First-principles data

* Ir4Cd4AlB (space group C2/m): DFT (r2SCAN) (remark: without LO-TO splitting) top optical phonon 692 cm⁻¹
* Li2Tl2STe3 (space group #5), (001) in-plane biaxial strain of +0.5%: GW (G₀W₀@r2SCAN) theoretical smallest direct gap 1.527 eV
* MnCdZnO3 (space group #164), at the lattice parameters of MgCdZnO3: DFT (r2SCAN) mean distance to the nearest neighbour 2.171 Å, mean distance from the Mn site to its 6 nearest neighbours 2.172 Å
* CrAs2 (space group P63/mmc): DFT (PBEsol) (remark: without LO-TO splitting) top optical phonon 405 cm⁻¹
* CdYZn4 (space group #191), at the lattice parameters of MgYZn4: DFT (PBEsol) resistivity from phonons at 300 K (in the basal plane) 27.45 μΩ cm, resistivity from phonons at 300 K (along c) 25.73 μΩ cm, electron-phonon coupling constant λ 0.786, electrons' mean free path at 300 K 4.811 nm
* Fe2SnGe (space group #225): PBEsol+DMFT largest lasting moment of a d shell in the paramagnet 0.353 μB, largest instantaneous moment of a d shell 1.735 μB, mass enhancement of the quasiparticles 1.605
* Mg3HgSe4 (space group P-43m): DFT (r2SCAN) density 4.534 g/cm³, mean distance to the nearest neighbour 2.585 Å, lattice constant a 5.999 Å, mean distance from the Se site to its 4 nearest neighbours 2.598 Å
* SrMnRhP2 (space group #119): DFT (PBEsol) density of states within about 0.2 eV of the Fermi level 0.474 states/eV per atom, shear modulus (Hill average) 56.68 GPa, Young's modulus (Hill average) 140.7 GPa, elastic constant C11 226.1 GPa, elastic constant C12 81.66 GPa, elastic constant C13 58.56 GPa
* Nb10SnPb (space group #12): DFT (LDA) density of states within about 0.4 eV of the Fermi level 0.809 states/eV per atom
* Ir4PdAuZn6 (space group #139), ε_[001] = +2%, uniaxial: PET-MAD-S 1.6 (machine-learned potential) (remark: without LO-TO splitting) top optical phonon 230 cm⁻¹
* Ba2NF (space group #166): DFT (r2SCAN) bulk modulus 53 GPa
* BaSrAg2S2Se (space group #8), 3 GPa: DFT (r2SCAN) volume 25.5 Å³ per atom
* SnPbSe2 (space group #186): rVV10 (remark: doubtful: it relaxed to a cell whose proportions differ from the given one's by over 8%) energy of formation -0.37 eV per atom
* CsCuCdS2 (space group #67): DFT (PBEsol) volume 26.1 Å³ per atom
* Pd2CuSn4 (space group #166): hybrid DFT (HSE06) volume 20.8 Å³ per atom
* DyAlO3 (space group #167): DFT (PBEsol) volume 10.1 Å³ per atom
* TiAu2 (space group I4/mmm): DFT (r2SCAN) (remark: without LO-TO splitting) top optical phonon 221 cm⁻¹
* cubic BaZrO3 (space group Pm-3m), +1.5% shear strain between [110] and [001]: SG4 theoretical band gap 3.11 eV [experiment: BaZrO3 (Pm-3m): optical gap 4.76 eV (assuming an indirect gap, at an unstated temperature, from a Tauc plot of transmission, on a single crystal)]
* HfZrNbTe6 (space group #156), (0001) in-plane biaxial strain of -0.8%: hybrid DFT (HSE06) density of states within about 0.2 eV of the Fermi level 0.358 states/eV per atom
* Cd2Sn2S3Se (space group #160): optB88-vdW lowest optical phonon at the zone centre (negative if imaginary) 47.36 cm⁻¹
* Nb3Cu (space group Cmmm): DFT (LDA) density of states within about 0.2 eV of the Fermi level 0.730 states/eV per atom, mean Fermi velocity 4.576 10⁵ m/s
* Zn2SiSeS3 (space group #1): DFT (PBEsol) volume 20.2 Å³ per atom
* BeOsSi (space group #107): MN12-SX theoretical smallest direct gap 2.421 eV
* MgZn2O3 (space group #156), 5 GPa: DFT (r2SCAN) mean lattice thermal conductivity at 300 K 38.97 W/(m K), lattice thermal conductivity across the c axis at 300 K 42.41 W/(m K), lattice thermal conductivity along the c axis at 300 K 32.08 W/(m K), mean lattice thermal conductivity at 300 K with a single isotope of each element 42.40 W/(m K)